Computed values

We ran r2SCAN on K2GaAlO4 (space group Pbca) and found that its volume is 15 Å³ per atom.

We ran r2SCAN+rVV10 on Tl₂PdAs₂Se₅ (space group C2/c) and found that its volume is 26 Å³ per atom.

We ran r2SCAN on CdZnAs₄ (space group P2₁/c) and found that its volume is 25 Å³ per atom.

When Hg3Zn5Se8 (space group Pm) is calculated with r2SCAN, the volume is 25 Å³ per atom.

We ran r2SCAN+rVV10 on tetragonal TlInSe2 (space group I4/mcm) and found that its volume is 28 Å³ per atom. As measured, TlInSe2 (I4/mcm) has a volume of 27.90 Å³/atom (diffraction).

We ran r2SCAN on Mg₂Ta₃In₃Bi₇ (space group P4/nmm) and found that its volume is 29 Å³ per atom.

We ran optB86b-vdW on TiSiTe (space group P-3m1) and found that its volume is 21 Å³ per atom.

We ran rev-vdW-DF2 on AgOCN (space group P21/m) and found that its volume is 15 Å³ per atom. In the lab, AgOCN (P21/m) shows a volume of 14.89 Å³/atom (diffraction).

We ran r2SCAN on ScW₂C₃ (space group C2/m) and found that its volume is 11 Å³ per atom.

We ran r2SCAN+rVV10 on Cs₂InAsTe (space group C2/m) and found that its volume is 42 Å³ per atom.

We ran r2SCAN+rVV10 on Sm₃Ni₆Sb₅ (space group P6₃/m) and found that its volume is 20 Å³ per atom.

When X1-La₂SiO₅ is calculated with r2SCAN, the volume is 15 Å³ per atom.

When Y2BiTe4 (space group Imma) is calculated with r2SCAN+rVV10, the volume is 34 Å³ per atom.

When BeP2 (space group C2/c) is calculated with HSE06, the volume is 16 Å³ per atom.

When PdBi₃ (space group Pnma) is calculated with r2SCAN+rVV10, the volume is 27 Å³ per atom.

When Sc3Hf2WOs6 (space group P-3m1) is calculated with r2SCAN, the volume is 16 Å³ per atom.

We ran HSE06 on RuOs₃Al₁₂ (space group Pmm2) and found that its volume is 15 Å³ per atom.

We ran r2SCAN on Ti₅Pt₅AlGe₂Si₂ (space group I4̄m2) and found that its volume is 17 Å³ per atom.

When BaTh2GeNb2O12 (space group C2/c) is calculated with r2SCAN, the volume is 14 Å³ per atom.

We ran r2SCAN on Ta₄CrSi₃ (space group I4/mcm) and found that its volume is 15 Å³ per atom.

When SmInS₃ (space group P2₁/m) is calculated with HSE06+D3, the volume is 21 Å³ per atom.

When SrRhAl₄Ge₂ (space group P4/mmm) is calculated with r2SCAN, the volume is 19 Å³ per atom.

We ran r2SCAN+rVV10 on Cs₅RbIn₂Bi₂As₂ (space group C2/m) and found that its volume is 43 Å³ per atom.

We ran r2SCAN+rVV10 on Zn₆GaAlSb₄Te₅ (space group P2₁) and found that its volume is 29 Å³ per atom.